When the (001) surface of tetragonal WSi$_{2}$ (I4/mmm, no. 139) (d$_{slab}$ = 7.8 Å) is calculated with rev-vdW-DF2, the surface formation energy is 2.63 J m-2.
We ran PBE on the point defect Nb$_{V}$ in V$_{2}$CoNiSi$_{2}$ (P$\bar{4}$m2, no. 115) (1 out of 8) (remark: doubtful) and found that its density of electronic states g(E) within roughly 0.4 eV on either side of the Fermi level is 0.699 states/eV per atom and its spin polarization near E$_{F}$ is 43.55 %.
We ran PET-OMAD-S (machine-learned potential) on TaNb$_{2}$P$_{3}$ (Cc, no. 9) and found that its average volume per atom is 15.5 Å³ per atom.
We ran optB88-vdW on In substituting for Cd (site 3 of 4) in Cd6Se5Te (R3) (1 in 12) and found that its calculated largest energy gap near the Fermi level is 0.481 eV and its calculated energy gap between occupied and unoccupied states is 0.000 eV.
We ran LDA on the (100) surface of IrNiSi$_{2}$ (Pmn2$_{1}$, no. 31) (d$_{slab}$ = 3.5 Å) (remark: doubtful: it includes the strain energy of another functional's geometry) and found that its surface formation energy is 2.07 J m-2.
We ran SCAN on the (0001) surface of β-MoSi2 (P6222) (11.0 Å film) and found that its work function φ is 4.17 eV. In the lab, MoSi2 (I4/mmm) shows a work function of 4.73 eV.
We ran PBEsol on the point defect Va$_{V}^{0}$ (next to 1 F and 5 O) in V$_{6}$O$_{7}$F$_{5}$ (Amm2, no. 38) (calculated in a cell of 36 atoms) and found that its mean outward relaxation of the nearest neighbours around the defect is 0.195 Å and its largest host-atom relaxation distance is 0.288 Å.
When the (11$\bar{2}$0) surface of Zr$_{2}$CS MAX phase (d$_{slab}$ = 6.8 Å) is calculated with PBEsol, the work function φ is 3.37 eV.
When the (11$\bar{2}$0) surface of wurtzite ZnTe (d$_{slab}$ = 8.6 Å) is calculated with AM05, the calculated minimum vertical band gap is 2.344 eV. Measurements on ZnTe (P63mc) find an optical gap of 3.13 eV (nanostructure, 1.5 nm, (11-20) face, UV-Vis absorption).
We ran MACE-MPA-0 (machine-learned potential) on HfZrGe$_{2}$O$_{8}$ (I$\bar{4}$, no. 82) and found that its arithmetic mean of the Voigt and Reuss shear moduli is 90.44 GPa, its isotropic Young's modulus in the Voigt–Reuss–Hill (VRH) scheme is 237.3 GPa, its ω$_{max}$(Γ) of the simulation cell is 728.9 cm⁻¹, its enthalpy of mixing ΔH$_{mix}$ from the I41/a end members HfGeO$_{4}$ and ZrGeO$_{4}$ is 0.728 meV per atom, its Poisson's ratio (Voigt–Reuss–Hill average) is 0.312 and its aggregate compressional wave velocity V$_{P}$ is 6.869 km/s.
We ran PBEsol on Ga$_{2}$In$_{6}$SbAs$_{7}$ (Amm2, no. 38) and found that its enthalpy of mixing ΔH$_{mix}$ from the Pmm2 end members GaIn$_{3}$As$_{4}$ and GaIn$_{3}$Sb$_{4}$ is 4.813 meV per atom.
We ran RPBE on ordered Hf$_{0.5}$Zr$_{0.5}$O$_{2}$ (Pc, no. 7) (remark: doubtful: it includes the strain energy of another functional's geometry) and found that its ΔH$_{f}$ is -3.23 eV atom⁻¹.
When the (100) surface of YNi$_{2}$Ge$_{2}$ (I4/mmm, no. 139) (d$_{slab}$ = 8.1 Å) is calculated with PBE, the surface formation energy is 1.45 J m-2.
We ran PBE on the point defect V$_{Al}^{0}$ (site 1 of 2) in D022 TaAl$_{3}$ (I4/mmm, no. 139) (calculated in a cell of 36 atoms) and found that its density of electronic states g(E) within roughly 0.4 eV on either side of the Fermi level is 0.283 states/eV per atom.
When CoCu (P$\bar{3}$m1, no. 164) is calculated with MACE-MPA-0 (machine-learned potential), the bulk elastic modulus is 152 GPa.
We ran HSEsol on the (11-20) surface of HgZnS2 (P3m1) (3.9 Å film) and found that its calculated energy band gap is 3.23 eV.
We ran PW91 on the (110) surface of zinc-blende AlP (F$\bar{4}$3m, no. 216) (d$_{slab}$ = 13.6 Å) and found that its ionization potential (IP) is 5.78 eV.
When the point defect V$_{Si}^{0}$ in SiC (Imm2, no. 44) (32-atom supercell at -3% (110) epitaxial strain) is calculated with WC (remark: doubtful), the total spin magnetic moment of the cell is 2 Bohr magnetons.
We ran PBE+D3(BJ) on HfVS$_{4}$ (P2/m, no. 10) and found that its density of electronic states g(E) within roughly 0.2 eV on either side of the Fermi level is 0.455 states/eV per atom, its spin polarization near E$_{F}$ is 85.33 % and its largest single-site spin moment (m$_{max}$) is 1.034 Bohr magnetons.
We ran r2SCAN on the (11$\bar{2}$0) surface of ScAlO$_{3}$ (R$\bar{3}$, no. 148) (d$_{slab}$ = 10.0 Å) and found that its surface formation energy is 1.67 J m-2.
When the point defect O$_{i}^{0}$ in TaC (I4/mmm, no. 139) (32-atom supercell at -1.6% (001) epitaxial strain) is calculated with PBE, the density of electronic states g(E) within roughly 0.4 eV on either side of the Fermi level is 0.294 states/eV per atom.
When the point defect Ga$_{Ge}$ (next to 2 S and 1 Se) in Ge$_{4}$S$_{2}$SeTe (Pm, no. 6) (Ga doping level: 25%) is calculated with LDA, the calculated energy gap between occupied and unoccupied states is 0.000 eV.
We ran r2SCAN on the point defect Cu$_{Se}^{0}$ in CuSe$_{2}$ (Pnnm, no. 58) (24-atom host supercell, Se-rich regime) (remark: doubtful: it includes the strain energy of another functional's geometry) and found that its energy of formation is 1.38 eV.
We ran PW91 on a neutral In vacancy (site 2 of 4) in In4AlAs5 (Cm) (30-atom cell, from the pure elements) (remark: doubtful: it includes the strain energy of another functional's geometry) and found that its energy of formation is 2.81 eV.